rhombohedral InNaS₂ in R3̄m | DFT (LDA) | average volume per atom 20.2 Å^3/atom; vs experimental value: volume = 20.76 Å³/atom (diffraction)
trigonal CrRuTlO₆ in P312 | SevenNet-0 (machine-learned potential) | average volume per atom 12.3 Å^3/atom
monoclinic Zn₂Pd₄Sc₃ in C2/m | vdW-DF | average volume per atom 18.0 Å^3/atom
tetragonal Al₅Pt₂Ti in I4/mmm | EAM (force field) (remark: doubtful: it relaxed to a cell whose proportions differ from the given one's by over 8%) | average volume per atom 15.9 Å^3/atom
monoclinic GaCuTe₂ in Pm, under biaxial strain of +0.8% in the (001) plane | rev-vdW-DF2 | average volume per atom 26.0 Å^3/atom
rhombohedral Sn₂Au₂Mg₂Sr in R3̄m | PET-MAD-S 1.6 (machine-learned potential) | average volume per atom 23.8 Å^3/atom
HfWSe4 in P2/m | r2SCAN+rVV10 | average volume per atom 22.4 Å^3/atom
YAuZn4 in F-43m | MACE-MPA-0 (machine-learned potential) | average volume per atom 17.5 Å^3/atom
Ca2Ni4AgBi3 in P-4m2 | vdW-DF3-opt1 | average volume per atom 20.2 Å^3/atom
C54 Al₂Ru, under biaxial strain of -1% in the (001) plane | DFT-PBEsol | average volume per atom 13.5 Å^3/atom
monoclinic FeSbTe in P2₁/c | PET-OMat-S (machine-learned potential) | average volume per atom 20.5 Å^3/atom
orthorhombic Al₂Ag₃Y in Cmmm | BEEF-vdW | average volume per atom 19.7 Å^3/atom